Simulation summary

Cs4Mg2Cd2Sb3As (Fmm2, no. 42), at 1 GPa / r²SCAN / first-shell Sb bond distance (max.): 2.961 Å / volume change: -4.374 %
In4AlGa5As8Bi2 (C2, no. 5) / PET-MAD-S 1.6 (machine-learned potential) / volume per atom: 26.8 Å3/atom
AlBiTe (Pnma), on the lattice of InBiTe / GGA-PBEsol / ⟨dNN⟩: 2.735 Å / average distance from the Al site to its 4 nearest neighbors: 2.755 Å
Nb3Mo3GaGe (R3), on the lattice of Nb3Mo3SnGe / r²SCAN / ⟨dNN⟩: 2.622 Å / average distance from the Ga site to its 12 nearest neighbors: 2.862 Å
cubic cesium lead tribromide (Pm-3m, no. 221), -0.5% uniaxial strain along [110] / LDA / volume per atom: 38.8 Å3/atom [experiment: unstrained CsPbBr3 (Pm-3m): volume = 40.45 Å³/atom (diffraction)]
IrSbTe (Pmn2_1, no. 31) / AM05 / volume per atom: 22.7 Å3/atom
Ta3W2Mo (Cmmm, no. 65) / GGA-PBEsol / volume per atom: 16.5 Å3/atom
CuIn3Sb3 (Fmm2, no. 42) / GGA-PBEsol / lattice constant a: 4.416 Å / unit-cell parameter b: 4.537 Å / lattice parameter c: 33.04 Å / crystallographic density Dx: 7.760 g/cm^3 / ⟨dNN⟩: 3.005 Å
MgGeO3 (magnesium metagermanate) (P2_1/m, no. 11), -3% uniaxial strain along [010] / r²SCAN+D3(BJ) / directionally averaged hole effective mass (harmonic mean): 3.572 mₑ / E_strain: 11.08 meV atom⁻¹ / uniaxial normal stress (compression negative): -9.884 GPa
Mn2Rh3Ge (P-3m1, no. 164), at 6 GPa / GGA-PBEsol / net spin moment: 1.49 Bohr magnetons per atom
magnetite (ferrosoferric oxide), +4.5% shear strain between [110] and [001] / r²SCAN (remark: doubtful: the cells may differ in a second way, such as a distortion that only some of them made, so their differences needn't come from the stated change) / tangential stress: 2.098 GPa
Y4Si5Ge (C2/m, no. 12) / AM05 / density of states within about 0.2 eV of the Fermi energy: 0.283 states/eV per atom